{"formula": "SSc₂", "sg": "#139", "xc": "optB86b-vdW", "volume [Å³ per atom]": 17.3}
{"formula": "rhombohedral FeF3", "sg": "R-3c", "xc": "HISS", "remark": "not the ground state", "volume [Å³ per atom]": 13.5, "observed": "volume 12.98 Å³/atom (diffraction)"}
{"formula": "AlAs₂In₃Sb₂", "sg": "#160", "case": "(0001) in-plane biaxial strain of -2.4%", "xc": "MACE-MPA-0 (machine-learned potential)", "volume [Å³ per atom]": 30.1}
{"formula": "AgY₃Zn₂", "sg": "#164", "xc": "PBEsol", "volume [Å³ per atom]": 22.3}
{"formula": "AsCu₃Se₂Te₂", "sg": "#5", "case": "uniaxial strain ε = +3% along [001]", "xc": "PBEsol", "volume [Å³ per atom]": 23.5}
{"formula": "CaIr₆LaTi₄", "sg": "#139", "xc": "SCAN+rVV10", "volume [Å³ per atom]": 16.4}
{"formula": "Ag₂GaInSeTe₃", "sg": "#1", "case": "at p = 2 GPa", "xc": "PBEsol", "volume [Å³ per atom]": 28.8}
{"formula": "LaTa2Ru3", "sg": "P4/mmm", "xc": "r2SCAN+SOC", "volume [Å³ per atom]": 17.9}
{"formula": "AsBa₂Cl", "sg": "#123", "xc": "WC", "volume [Å³ per atom]": 34.4}
{"formula": "Mo₃S₄SeTe", "sg": "#8", "case": "at p = 2 GPa", "xc": "GFN1-xTB (tight binding)", "remark": "doubtful: it relaxed to a cell whose proportions differ from the given one's by over 8%", "volume [Å³ per atom]": 18.0}
{"formula": "AlTaPt2", "sg": "Pmm2", "xc": "PBEsol", "volume [Å³ per atom]": 15.4}
{"formula": "Hg₂MgS₃", "sg": "#36", "xc": "PBEsol", "volume [Å³ per atom]": 24.3}